Calculated properties

When cubic RbCaRhF₆ in F4̄3m, cubic is calculated with RS-DDH, the calculated smallest direct gap is 6.864 eV.
When rhombohedral CrTi₅HfN₇ in R3m, rhombohedral is calculated with PET-OMat-S (machine-learned potential), the frequency of the lowest Γ-point optical mode (negative values denote imaginary frequencies) is 79.48 cm-1.
When orthorhombic Fe₂AuNi₄ in Imm2, orthorhombic is calculated with EAM (force field) (remark: without LO-TO splitting), the ω_max(Γ) is 282 cm-1.
When Rb2KAu3Bi2 in R-3m (+3% shear strain between [0001] and [11-20]) is calculated with WC, the average electron effective mass is 0.38 m0.
We ran AM05 on orthorhombic HfZrO₂Se₂ in Pmm2, orthorhombic and found that its directional harmonic mean hole mass ⟨1/m_h*⟩⁻¹ is 0.447 m0.
When rhombohedral Sc₃InO₆ in R3, rhombohedral (keeping the Sc₃VO₆ lattice) is calculated with evGW0@r2SCAN, the calculated bandgap energy is 6.42 eV.
When rhombohedral Ti₃NbCu₃ in R3m, rhombohedral is calculated with GGA-PBEsol, the N(E) within ~0.2 eV of E_F is 1.044 states/eV per atom.
When Ge4SeTe3 in Cm is calculated with HSE, the calculated smallest direct gap is 0.657 eV.
We ran HSE on Fe3B in I-42m (-3.6% biaxial strain in the (100) plane) and found that its N(E) within ~0.4 eV of E_F is 0.318 states/eV per atom, its degree of spin polarisation around E_F is -36.51 % and its largest on-site spin moment is 3.019 μ_B.
We ran r2SCAN+D3(BJ) on In3Se4 in R-3m (at 4 GPa) and found that its atomic volume is 23.3 Å3/atom.
When triclinic C₂₂H₁₀Cl₄N₂ in P1̄, triclinic is calculated with HSE06+D3, the atomic volume is 12.7 Å3/atom. As measured, it has a volume of 12.57 Å³/atom (174 K, diffraction).
When Hf2SnS5Se in P3m1 (+1.5% biaxial strain in the (0001) plane) is calculated with HSE06+D3, the lattice parameter a is 3.702 Å, the c is 18.16 Å, the theoretical density is 5.511 g/cm³, the mean nearest-neighbour distance is 2.568 Å, the smallest first-neighbour distance of selenium is 2.665 Å and the longest Se bond length in the first coordination shell is 2.665 Å.
When CsAlSe2 in C2/c (on the lattice of CsGaSe2) is calculated with r²SCAN (remark: doubtful: two programs disagree under PBEsol), the average electron effective mass is 0.29 m0.
We ran PET-OMat-S (machine-learned potential) on V4TaC5 in I4/m and found that its K_0 is 277 GPa.
We ran r²SCAN on tetragonal LaGeBi₂ in P4/mmm, tetragonal (remark: doubtful) and found that its N(E) within ~0.2 eV of E_F is 0.617 states/eV per atom and its mean carrier speed at the Fermi energy is 7.024 10⁵ m/s.
We ran HSE on orthorhombic Ba₃SrZr₂S₄Te₄ in Amm2, orthorhombic and found that its calculated smallest direct gap is 0.458 eV.